First-principles data

Crystal; Space group; Case; Theory; Remark; Formation energy [eV/atom]; experiment
tetragonal Ru2PtNi; P4/mmm, No. 123; -; PBEsol; -; 0.13; -
hexagonal Rb5NaSe3; P-62m, No. 189; -; PBEsol; doubtful: it includes the strain energy of another functional's geometry; -0.90; -
monoclinic ordered Ga0.5Al0.5N; Cm, No. 8; Cm order with 56% unlike pairs; optB88-vdW; doubtful: it includes the strain energy of another functional's geometry; -1.13; -
tetragonal In4GaNAs4; I4mm, No. 107; -; SevenNet-l3i5 (machine-learned potential); -; 0.09; -
tetragonal Pb2BiTaO6; I4/m, No. 87; -; LDA; -; -1.96; -
WMo3Se4Te4; Imm2; -; rev-vdW-DF2; doubtful: it includes the strain energy of another functional's geometry; -0.40; -
tetragonal GeBiSbSe4; I-4m2, No. 119; -; PBEsol; -; -0.20; -
cubic AlO; F-43m, No. 216; -; LDA; -; -2.00; -
tetragonal LiAlO2; P4mm, No. 99; -; rev-vdW-DF2; -; -2.38; LiAlO2 (P41212): formation enthalpy -1190 kJ/mol (298 K, Kubaschewski's thermochemical tables)
tetragonal SrPbHf2O6; P4/nbm, No. 125; -; LDA; -; -3.44; -
orthorhombic ordered InTe0.5S0.5; Fmmm, No. 69; -; AM05; doubtful: it includes the strain energy of another functional's geometry; -0.28; -
W2CSi; R-3m; -; PET-OMat-S (machine-learned potential); -; 0.10; -